Simulation summary

Compound, Symmetry, Case, experimental value, Method, Remark, Result
D022 tantalum trialuminide, I4/mmm, -, "volume 15.75 Å³/atom (293 K, diffraction)", PBE, -, mean atomic volume 16 Å³/atom
Nb1 O6 Pb2 Zr1, Fm-3m, -, -, MACE-MPA-0 (machine-learned potential), -, compression modulus 157 GPa
Cl1 Si2 Y3, P-3m1, -, -, PBEsol, -, crystallographic density Dx 4.224 g cm⁻³; ⟨dNN⟩ 2.816 angstrom; a 4.060 angstrom; cell length c 9.866 angstrom; mean distance d_avg of the 6 nearest atoms from the Cl site 2.946 angstrom
Ag1 In1 O6 P2, C2, -, -, PBE+D3(BJ), -, mean atomic volume 13 Å³/atom
Y2Sc2GaN5, R3m, -, -, PET-OMat-S (machine-learned potential), -, mean atomic volume 12 Å³/atom
In2 O2 Te1, I4/mmm, -, -, PBE, without LO-TO splitting, maximum zone-center phonon frequency (no LO-TO splitting) 517 cm⁻¹
As1 Ga1 In1 N1, R3m, at 4 GPa, -, rVV10, -, volume change -6.393 %
PtPdSn8, C222, -1% uniaxial strain along [100], -, PBEsol, -, N(E) within ~0.2 eV of EF 0.344 states/eV per atom; total energy per atom referenced to zero strain 0.825 meV per atom; stress along the uniaxial loading direction (positive for tension) -1.031 GPa